Simulation summary

r²SCAN gives the (11-20) surface of SrMn2P2 (P-3m1) (7.5 Å film) a net spin moment of 1.26 μB/atom. PET-MAD-S 1.6 (machine-learned potential) gives Pd₂W₃GeSi₃ (Fmm2) (remark: doubtful: it relaxed to a cell whose proportions differ from the given one's by over 8%) a G_VRH of 47.37 GPa, a Hill-averaged Young's modulus of 132.0 GPa, a highest Γ-point phonon frequency of the simulation cell of 320.9 cm⁻¹ and a mixing enthalpy with respect to I4mm WGeSi and I4mm WPdSi of 127.5 meV atom⁻¹. Measurements on Si3N4 (γ, spinel, Fd-3m) find a band gap of 5.05 eV. HSE06@PBE predicts that beta-Si3N4 (P63/m) has a computed smallest valence-to-conduction band gap at the same k-point of 5.961 eV. SevenNet-l3i5+D3(BJ) (machine-learned potential) gives CdCa₃Rb₄Cl₁₂ (Im3̄m) a heat of formation of -2.20 eV atom⁻¹. HSE06@PBE gives Al₃Ga₂InP₆ (Cm) a computed Eg of 2.24 eV. As measured, V2O3 (R-3c) has an ordered moment of 1.2 μB (for V). GGA-PBEsol predicts that corundum V2O3 (R-3c) has a maximum spin magnetic moment on a single atom of 0.806 μB. r2SCAN+D3(BJ)-ATM gives a (110) slab of HfSiO₄ (I4₁/amd) (11.6 Å slab) an electron affinity χ of 3.06 eV. SevenNet-l3i5 (machine-learned potential) predicts that Pb substituting for Ag (next to 4 Br and 2 Cl) in Ag4Br3Cl (Pm-3m) (1 in 16) has an energy of substitution of -0.80 eV. PBE+D3(BJ) gives a 2D slab of In₄Te₂SeS (Pm) (number of layers: 1) (remark: doubtful) a hole eff. mass (directional harmonic avg.) of 0.262 mₑ. GGA-PBEsol predicts that V_Sr⁰ in TiNbSr₂O₆ (P4/mmm) (30 atoms/cell) has a DOS within ~0.4 eV of EF of 0.126 states/eV per atom. When HfN (Fm-3m) is measured, the work function is 3.7 eV. GGA-PBEsol predicts that a (001) slab of rocksalt HfN (Fm3̄m) (20.4 Å slab) has a vacuum work function of 2.38 eV. MS2 gives a (101̄0) slab of FeMg₂SrH₈ (P3̄m1) (3.9 Å slab) (remark: doubtful) an electron affinity χ of 1.55 eV. GGA-PBEsol predicts that a slab model of the (110) surface of HgSe (≈9-Å-thick layer) has a lattice constant a of 4.346 Å, a lattice parameter b of 6.146 Å, an average nearest-neighbor distance ⟨dNN⟩ of 2.589 Å and a thickness t measured between outermost atomic centres of 6.929 Å. GGA-PBEsol gives a (110) slab of rocksalt TiC (Fm3̄m) (6.1 Å slab) an average nearest-neighbor distance ⟨dNN⟩ of 2.023 Å, a slab thickness d between the centres of the outermost atoms of 4.436 Å and a shortest interatomic distance d_min of 2.002 Å. GGA-PBEsol predicts that a (112̄0) slab of HgCdTe₂ (P3m1) (6.9 Å slab) has a surface energy γ of 0.20 J/m2. LDA predicts that a 2D slab of I-WCu₂S₄ (I4̄2m) (number of layers: 1) has a hole eff. mass (directional harmonic avg.) of 0.533 mₑ. mBJ predicts that BaCaZr2O6 (I-42m) has a computed Eg of 4.64 eV. When Si0.5Ge0.5 (alloy, amorphous) is measured, the optical gap is 1.45 eV (film, hydrogenated a-Si,Ge:H, about 50 at.% Ge, glow discharge, Tauc plot). GGA-PBE predicts that Ge_Si⁰ (site 1 of 5) in SiGe (P1) (30 atoms/cell) has a computed maximum bandgap in the neighbourhood of the Fermi energy of 0.552 eV and a computed E_gap (HOMO-LUMO) of 0.552 eV. In experiments on TaN (phase not stated), the work function is 4.3 eV (film, approximate, gate metal). GGA-PBE gives a (101̄0) slab of epsilon-TaN (P6̄2m) (11.9 Å slab) a vacuum work function of 4.36 eV. GGA-PBE gives a slab model of the (101̄0) surface of NiTe₂ (≈10-Å-thick layer) a DOS within ~0.2 eV of EF of 0.544 states/eV per atom. In the lab, ZnMgO2 (alloy, P63mc) shows a band gap of 4.5 eV (film). PBE0@PBE gives ZnMgO₂ (P4/mmm) a computed smallest valence-to-conduction band gap at the same k-point of 4.917 eV. GGA-PBE predicts that NbTaLi₂O₆ (Amm2) (remark: doubtful: it includes the strain energy of another functional's geometry) has a heat of formation of -2.56 eV atom⁻¹. r²SCAN gives a sheet of ZrTiTe2P a vacuum work function of 5.09 eV. GGA-PBEsol gives Al_In⁰ in AlGaIn₂O₆ (P6̄m2) (30 atoms per supercell, pure elements as reference) a defect formation energy of -2.91 eV. PBE+D3(BJ) gives a 2D slab of Mo₃S₄Se₂ (Cm) (2 layers thick) an average nearest-neighbor distance ⟨dNN⟩ of 2.428 Å, a thickness t measured between outermost atomic centres of 9.440 Å and an average layer-to-layer distance of 6.137 Å. GGA-PBEsol gives the (001) surface of Pt2Al9 (P21/c) (4.4 Å film) a DOS within ~0.2 eV of EF of 0.472 states/eV per atom. PET-OMAD-S (machine-learned potential) predicts that Pd₄Se (P4̄2₁c) has a heat of formation of -0.16 eV atom⁻¹. When HfSrO3 (cubic perovskite, Pm-3m) is measured, the band gap is 6.1 eV. optB88-vdW predicts that HfSrO₃ (P4/mbm) has a computed Eg of 3.72 eV. PET-OMat-S (machine-learned potential) gives Ti substituting for Al (6-fold site) in YAl3N4 (C2/m) (1 in 12) an energy of substitution of -0.76 eV. SevenNet-l3i5 (machine-learned potential) gives Pd4S (P-421c) a V/N of 15.3 Å³ per atom. HSE06@PBE predicts that a sheet of WSSe (P-3m1) (4 layers) has an electron affinity χ of 4.06 eV. r²SCAN predicts that a (010) slab of NiPtGeSi (P2₁/m) (7.2 Å slab) has a vacuum work function of 4.81 eV.